Simulation summary

CdK4P2 (space group R-3m, No. 166), under uniaxial strain of +1% in the [0001] direction / DFT (LDA) (remark: doubtful) / relative permittivity εr (electronic contribution, averaged over directions) 5.084 / long-wavelength index of refraction (isotropic average) 2.255
Al8Mn4Lu (space group I4/mmm, No. 139), at a pressure of 2 GPa / DFT-PBEsol / mean atomic volume 14.0 A^3/atom
ZnS (space group P3m1) / PET-MAD-S 1.6+D3(BJ) (machine-learned potential) / mean atomic volume 26.6 A^3/atom; vs experimental value: ZnS (10-layer polytype, P63mc): volume = 19.76 Å³/atom (diffraction)
Al3P2As (space group Cc, No. 9) / DFT-PBE (remark: doubtful: it includes the strain energy of another functional's geometry) / formation enthalpy -0.58 eV atom⁻¹